[r²SCAN] Li2NbF6 (space group P-31m, trigonal): maximum magnetic moment on an individual atom = 0.50 Bohr magnetons, saturation magnetic polarisation Js = 0.12 T, min(E_non-FM) − EFM = 0.0 meV per magnetic atom
[r2SCAN+rVV10] mercurous tungstate (Hg2WO4) (space group C2/c, monoclinic): bulk modulus B0 = 71 GPa
[GGA-PBE] KFe2Ni4Se2 (space group P4/mmm, tetragonal): volume per atom = 16.2 Å3/atom
[r²SCAN] Fe3GeTe (space group P-6m2): volume per atom = 16.1 Å3/atom
[r²SCAN] La2Ni9Zn2Al6 (space group R-3m): crystal density = 6.76 g cm⁻³, atomisation energy per atom = 4.41 eV per atom, DOS(EF) = 0.41 per eV per atom
[r2SCAN+rVV10] Ca2RuO3Cl (space group Pc, monoclinic): E_f = -2.24 eV per atom
[r2SCAN+U] NaTi2O4 (space group P1, triclinic): volume per atom = 12.6 Å3/atom; vs experiment: NaTi2O4 (Pnma): volume = 10.51 Å³/atom (diffraction)
[r2SCAN+U] manganese(III) sulfate (Mn2(SO4)3) (space group P1, triclinic): volume per atom = 12.8 Å3/atom
[r²SCAN] BaCuBS3 (space group Pnma, orthorhombic): volume per atom = 22.0 Å3/atom
[GGA-PBE] U5SiSb3 (space group P6_3/mcm, hexagonal): net magnetic moment μ = 1.42 μB/atom
[r2SCAN+rVV10] Cs2PdBr5 (space group Cmcm, orthorhombic) (remark: the magnetic order is undecided): net magnetic moment μ = 0.00 μB/atom
[r2SCAN+D4] NOCl3 (space group P2_1/m, monoclinic): net magnetic moment μ = 0.00 μB/atom
[HSE] Cs3Au3SbP (space group R3m): calculated minimum direct band gap = 1.86 eV
[r2SCAN+rVV10] Tl2HgTiSe4 (space group I-42m): net magnetic moment μ = 0.00 μB/atom
[r²SCAN] TlThF5 (space group P-1, triclinic): net magnetic moment μ = 0.00 μB/atom
[r²SCAN] UAu2Bi2 (space group P-3m1, trigonal): E_f = -0.21 eV per atom
[GGA-PBEsol] Os2TiGa (space group Fm-3m), compare: mixture: PBEsol band gap = 0.00 eV
[r2SCAN+rVV10] MnCl2·2H2O (space group C2/m, monoclinic): E_f = -1.29 eV per atom; vs experiment: formation enthalpy = -1.258 eV/atom (298 K)
[r2SCAN+U+rVV10] NiSi(OH)6 (space group R3, rhombohedral) (remark: the magnetic order is undecided): maximum magnetic moment on an individual atom = 1.72 Bohr magnetons, saturation magnetic polarisation Js = 0.25 T, min(E_non-FM) − EFM = 0.0 meV per magnetic atom
[r2SCAN+rVV10] TlHg3O2F3 (space group Cmc21): E_f = -1.17 eV per atom
[PBEsol+DMFT at 600 K, paramagnetic] Tl4VCl6 (space group Im-3m, cubic): max. local √⟨m_z²⟩ (DMFT) = 3.04 Bohr magnetons, largest persistent on-site moment along one axis in the paramagnetic DMFT solution = 3.0 Bohr magnetons
[r2SCAN+rVV10] Cs2Zn3TeS3 (space group C2/m, monoclinic): crystal density = 4.63 g cm⁻³, energy above the lowest-energy combination of other phases = 91 meV/atom, atomisation energy per atom = 3.06 eV per atom
[r2SCAN+rVV10] FeCoPt2 (space group Imm2, orthorhombic): crystal density = 15.54 g cm⁻³, energy above the lowest-energy combination of other phases = 19 meV/atom, atomisation energy per atom = 5.81 eV per atom, DOS(EF) = 0.47 per eV per atom
[r2SCAN+D3] LuPtI (space group R-3m, rhombohedral): crystal density = 9.86 g cm⁻³, energy above the lowest-energy combination of other phases = 209 meV/atom
[r²SCAN] GdBeB (space group P-6m2, hexagonal): crystal density = 6.75 g cm⁻³, atomisation energy per atom = 4.86 eV per atom, DOS(EF) = 0.40 per eV per atom
[HSE] lead bismuth oxyiodide (PbBiO2I) (space group P4/nmm, tetragonal): E_f = -0.98 eV per atom
[r²SCAN] Ba5Pd5Pt (space group Amm2, orthorhombic): net magnetic moment μ = 0.00 μB/atom
[HSEsol] cubic potassium hexachlorohafnate: net magnetic moment μ = 0.00 μB/atom
[r2SCAN+rVV10] FeIn2O4(OH) (space group P3m1, trigonal): E_f = -1.70 eV per atom
[GGA-PBE] monoclinic bismuth oxide: calculated bandgap energy = 2.30 eV; vs experiment: band gap = 2.8 eV (α, monoclinic)
[HSE] CuNbBr6 (space group R-3, rhombohedral): calculated bandgap energy = 1.40 eV
[r²SCAN] Sr2LaOsO6 (space group P-1, triclinic): calculated minimum direct band gap = 1.46 eV